DFT results

DFT (PBEsol) gives β-cobalt a V/N of 10.4 Å^3/atom. Measurements on it find a volume of 11.17 Å³/atom (diffraction). vdW-DF2 gives HfTi<sub>3</sub> in Imm2 (uniaxial strain ∥ [100]: -2.4%) a V/N of 19.3 Å^3/atom. DFT (PBE) gives TmVO<sub>4</sub> (thulium vanadate) in I4<sub>1</sub>/amd (uniaxial strain ∥ [110]: +1%) a V/N of 13.4 Å^3/atom. Experiment gives unstrained TmVO4 (I41/amd) a volume of 12.66 Å³/atom (diffraction). MACE-MPA-0 (machine-learned potential) gives GaAs (gallium arsenide) in P6<sub>3</sub>/mmc a V/N of 19.5 Å^3/atom. When GaAs (F-43m) is measured, the volume is 22.59 Å³/atom (diffraction).